{"compound": "inverse spinel magnesium orthotitanate", "space_group": "Imma, No. 74", "method": "SCAN+rVV10", "calculated VBM–CBM gap [eV]": 3.13}
{"compound": "TiIrCoAl", "space_group": "F4̄3m, No. 216", "method": "r2SCAN meta-GGA", "calculated VBM–CBM gap [eV]": 0.00}
{"compound": "TaTiZnGa", "space_group": "I4̄m2, No. 119", "method": "MS1", "calculated VBM–CBM gap [eV]": 0.00}
{"compound": "ScAlPAs", "space_group": "R3m, No. 160", "method": "HSE06 hybrid DFT", "calculated VBM–CBM gap [eV]": 1.57}
{"compound": "B3P2Sb", "space_group": "Imm2", "system": "+1.2% uniaxial strain along [100]", "method": "DD-RSH-CAM", "calculated VBM–CBM gap [eV]": 1.16}
{"compound": "cobalt digermanide", "space_group": "Cmce, No. 64", "system": "sheared by +5.4% between the [001] and [100] axes", "method": "DFT-LDA", "calculated VBM–CBM gap [eV]": 0.00, "observed": "unstrained CoGe2 (phase not stated): band gap 0 eV (metallic, no gap)"}
{"compound": "Mg₂ZnO₃", "space_group": "Immm, No. 71", "system": "at 8 GPa", "method": "DD-RSH-CAM", "calculated VBM–CBM gap [eV]": 6.85}
{"compound": "KNa₂TlBr₂Cl₂", "space_group": "P2/m, No. 10", "method": "HSE03", "calculated VBM–CBM gap [eV]": 4.34}
{"compound": "ordered InSb₀.₇₅P₀.₂₅", "space_group": "Cm, No. 8", "method": "BEEF-vdW", "calculated VBM–CBM gap [eV]": 0.00}
{"compound": "Ta2Nb7", "space_group": "C2/m", "system": "+2% biaxial strain in the (100) plane", "method": "HSE12s", "calculated VBM–CBM gap [eV]": 0.00}
{"compound": "tetragonal strontium titanate", "system": "under uniaxial strain of +1% in the [100] direction", "method": "PBEsol0", "calculated VBM–CBM gap [eV]": 4.01, "observed": "unstrained SrTiO3 (perovskite, I4/mcm): band gap 3.22 eV (single crystal, 8 K, photoluminescence)"}
{"compound": "CsSrBiBr6", "space_group": "P312", "system": "+0.8% biaxial strain in the (11-20) plane", "method": "DFT (PBEsol)", "calculated VBM–CBM gap [eV]": 3.62}
{"compound": "Fe₈Al", "space_group": "I4/mmm, No. 139", "method": "DFT-LDA", "calculated VBM–CBM gap [eV]": 0.00}
{"compound": "RuGa₂", "space_group": "Fddd, No. 70", "method": "r²SCAN+rVV10", "calculated VBM–CBM gap [eV]": 0.28, "observed": "band gap 0.42 eV"}
{"compound": "scandium(III) selenide", "space_group": "P2₁/m, No. 11", "method": "ωB97X", "calculated VBM–CBM gap [eV]": 6.29, "observed": "Sc2Se3 (Fddd): band gap 2.13 eV"}
{"compound": "In₂SbBi", "space_group": "P4̄m2, No. 115", "method": "PBE0", "remark": "doubtful: the run may have ended in a false, metastable or unconverged electronic or spin state", "calculated VBM–CBM gap [eV]": 0.00}